[r²SCAN] Pd5Zn (space group Cmcm) (remark: the magnetic order is undecided): largest atomic magnetic moment = 0.15 μ_B, magnetisation μ0M = 0.07 T, abs(P(EF)) = 27 %, E(lowest non-FM order) − E(FM) = 0.0 meV per magnetic atom
[r2SCAN+U] Sr16Co7PdMo8O48 (space group P1) (remark: the magnetic order is undecided): largest atomic magnetic moment = 2.62 μ_B, magnetisation μ0M = 0.01 T, E(lowest non-FM order) − E(FM) = -13 meV per magnetic atom
[r²SCAN] Gd16NbSi7O40 (space group P1) (remark: the magnetic order is undecided): largest atomic magnetic moment = 6.87 μ_B, magnetisation μ0M = 0.01 T
[r2SCAN+U] TlNi2GeVO7 (space group R-3): largest atomic magnetic moment = 1.71 μ_B, magnetisation μ0M = 0.00 T, E(lowest non-FM order) − E(FM) = -4 meV per magnetic atom
[r2SCANh] Sr2MnGe3(PO4)6 (space group P-1) (remark: the magnetic order is undecided): largest atomic magnetic moment = 4.28 μ_B, magnetisation μ0M = 0.14 T, E(lowest non-FM order) − E(FM) = 0.0 meV per magnetic atom
[r²SCAN] L12 TiCo3 (space group Pm-3m): largest atomic magnetic moment = 1.33 μ_B, magnetisation μ0M = 0.71 T, abs(P(EF)) = 93 %
[r2SCAN+U] Co2ScAl3O8 (space group R-3m): largest atomic magnetic moment = 2.51 μ_B, magnetisation μ0M = 0.00 T, E(lowest non-FM order) − E(FM) = -9 meV per magnetic atom
[r²SCAN] Fe2GaB (space group P-6m2): largest atomic magnetic moment = 2.20 μ_B, magnetisation μ0M = 1.10 T, abs(P(EF)) = 13 %, E(lowest non-FM order) − E(FM) = 15 meV per magnetic atom
[r2SCAN+rVV10] zirconium trichloride (space group C2/m): largest atomic magnetic moment = 0.25 μ_B, magnetisation μ0M = 0.00 T
[r2SCAN+U] epsilon-iron sesquioxide: largest atomic magnetic moment = 3.90 μ_B, magnetisation μ0M = 0.00 T, E(lowest non-FM order) − E(FM) = -234 meV per magnetic atom; vs experiment: Fe2O3 (Pna21): ordered moment = 3.9 μB (nanostructure, for Fe, neutron powder diffraction at 200 K), saturation moment per atom = 0.09378 μB (nanostructure, 5 K, SQUID magnetometry)
[r²SCAN] Ti4Os7IrSi4 (space group P-43m): largest atomic magnetic moment = 0.29 μ_B, magnetisation μ0M = 0.03 T, abs(P(EF)) = 69 %, E(lowest non-FM order) − E(FM) = 9 meV per magnetic atom
[r2SCAN+rVV10] NaPtSc6I12 (space group R-3) (remark: the magnetic order is undecided): largest atomic magnetic moment = 0.08 μ_B, magnetisation μ0M = 0.02 T
[r²SCAN] Cr2CuB2 (space group I-4m2): largest atomic magnetic moment = 1.79 μ_B, magnetisation μ0M = 0.00 T, abs(P(EF)) = 0.00 %, E(lowest non-FM order) − E(FM) = -89 meV per magnetic atom
[r²SCAN] Cu2VI5 (space group Cm) (remark: the magnetic order is undecided): largest atomic magnetic moment = 2.66 μ_B, magnetisation μ0M = 0.12 T, abs(P(EF)) = 28 %, E(lowest non-FM order) − E(FM) = 1 meV per magnetic atom
[r²SCAN] Mn12P23S (space group P1) (remark: the magnetic order is undecided): largest atomic magnetic moment = 2.74 μ_B, magnetisation μ0M = 0.01 T, abs(P(EF)) = 5 %, E(lowest non-FM order) − E(FM) = -36.1 meV per magnetic atom
[r2SCAN+U] ZnMnAs2O7 (space group P21/c): largest atomic magnetic moment = 4.21 μ_B, magnetisation μ0M = 0.00 T, E(lowest non-FM order) − E(FM) = -2 meV per magnetic atom